Computed values

## tetragonal stannic sulfide (I-42d, no. 122)
r²SCAN results
mean atomic volume: 28.8 Å³/atom

## monoclinic TiVS4 (P2/m, no. 10)
r²SCAN+D3(BJ) results
mean atomic volume: 18.1 Å³/atom

## 3R-MoS2 (R3m), -1% uniaxial strain along [1-100]
LDA+SOC results
mean atomic volume: 16.8 Å³/atom
expt.: unstrained MoS2 (R3m): volume = 17.61 Å³/atom (diffraction)

## hexagonal NbNi6Al (P-6m2, no. 187)
SevenNet-l3i5 (machine-learned potential) results
mean atomic volume: 11.8 Å³/atom